{"compound": "Co6Ni5Te2 (cobalt nickel telluride)", "space_group": "P4mm, tetragonal", "method": "r2SCAN", "ΔE_f [eV/atom]": -0.01}
{"compound": "ScF3", "space_group": "Pnma", "method": "r2SCAN", "average surface energy of the equilibrium crystal shape [J/m^2]": 0.52, "area fraction of the dominant facet family in the Wulff shape [%]": 46, "equilibrium morphology flatness": 2.15, "elongation of the Wulff shape": 1.12, "sphericity of the Wulff shape": 0.82, "formation energy of a 5-nanometer particle [eV/atom]": -4.173}
{"compound": "Mg8NiRh12CuAs12", "space_group": "Pm-3m, cubic", "method": "r2SCAN", "shear modulus G [GPa]": 57, "elastic modulus (E) [GPa]": 149}
{"compound": "CuMg8Mn7O24 (copper magnesium manganese oxide)", "space_group": "P-1, triclinic", "method": "r2SCAN+U", "largest site-resolved magnetic moment [μB]": 2.65, "μ_0M [T]": 0.45, "absolute DOS spin polarization at E_F [%]": 100, "energy of the lowest non-ferromagnetic order relative to the ferromagnetic state [meV per magnetic atom]": -30}
{"compound": "K2Sn2O3 (potassium tin oxide)", "space_group": "P4_12_12, tetragonal", "method": "r2SCAN+rVV10", "magnetization M [μB per atom]": 0.00}
{"compound": "(H3O)CdCl2F", "space_group": "P-3m1, trigonal", "method": "r2SCAN+rVV10", "K_0 [GPa]": 24}
{"compound": "Li3IrPd4Cd4In4", "space_group": "P-43m, cubic", "method": "r2SCAN+rVV10", "volumetric mass density [g/cc]": 9.52, "decomposition energy ΔE_d (compound minus competing phases) [meV/atom]": 18, "atomisation energy per atom [eV/atom]": 3.33, "density of states at the Fermi level [per eV per atom]": 0.34}
{"compound": "BaPdO2 (barium palladium oxide)", "space_group": "Pnma, orthorhombic", "method": "HSE06", "theoretical smallest direct gap [eV]": 3.43}
{"compound": "Ba2PdSe3", "space_group": "Immm", "method": "HSE06", "ΔE_f [eV/atom]": -1.62}
{"compound": "rutile tin dioxide", "measured": "electronic permittivity 4 (rutile, directional average)", "method": "r2SCAN", "ε_elec from r2SCAN": 4.12}
{"compound": "Ba2WRe2O12 (barium tungsten rhenium oxide)", "space_group": "P-1, triclinic", "method": "r2SCAN", "magnetization M [μB per atom]": 0.00}
{"compound": "ullmannite-type IrSbSe(201) surface", "method": "r2SCAN+rVV10", "surface energy per unit area [J/m^2]": 1.70}
{"compound": "TlLu17Ga18O54 (thallium lutetium gallium oxide)", "space_group": "P3m1, trigonal", "method": "r2SCAN", "volumetric mass density [g/cc]": 8.20, "decomposition energy ΔE_d (compound minus competing phases) [meV/atom]": 21, "atomisation energy per atom [eV/atom]": 5.97}
{"compound": "TlSbO3", "space_group": "P-31c, trigonal", "method": "r2SCAN+rVV10", "theoretical energy gap [eV]": 2.73}
{"compound": "Zn4PS2Br", "space_group": "Pmn21", "method": "HSE06", "theoretical energy gap [eV]": 2.75}
{"compound": "Ag2GeO3 (silver metagermanate)", "space_group": "P2_12_12_1, orthorhombic", "method": "r2SCAN", "ε_elec from r2SCAN": 5.36}
{"compound": "Ba-La-Pt compound BaLaPt50", "space_group": "R-3, rhombohedral", "method": "r2SCAN", "theoretical energy gap [eV]": 0.00}
{"compound": "Cu5ZnRuV6O23", "space_group": "P2_1, monoclinic", "method": "r2SCAN+U+rVV10", "largest site-resolved magnetic moment [μB]": 1.91, "μ_0M [T]": 0.00, "energy of the lowest non-ferromagnetic order relative to the ferromagnetic state [meV per magnetic atom]": -4}
{"compound": "Mg2CdTe3", "space_group": "P42/mmc", "method": "HSE06", "theoretical energy gap [eV]": 2.41}
{"compound": "YZr2VO8 (yttrium zirconium vanadium oxide)", "space_group": "I-4, tetragonal", "method": "r2SCAN", "γ_(001) for the most stable termination [J/m^2]": 1.41}
{"compound": "orthorhombic arsenic pentoxide", "measured": "formation enthalpy -921 kJ/mol (298 K)", "method": "r2SCAN+rVV10", "ΔE_f [eV/atom]": -1.26}
{"compound": "Er-Pt-Ga compound ErPt5Ga2", "space_group": "I4/mmm, tetragonal", "system": "(114) surface", "method": "r2SCAN", "work function Φ [eV]": 4.75}
{"compound": "Zn(OH)2 (zinc hydroxide)", "space_group": "P-3m1, trigonal", "measured": "Zn(OH)2 (P212121): volume 10.69 Å³/atom (diffraction)", "method": "r2SCAN+rVV10", "volume [Å^3/atom]": 7.9}
{"compound": "CrTaN2", "space_group": "P63/mmc", "method": "r2SCAN", "magnetization M [μB per atom]": 0.00}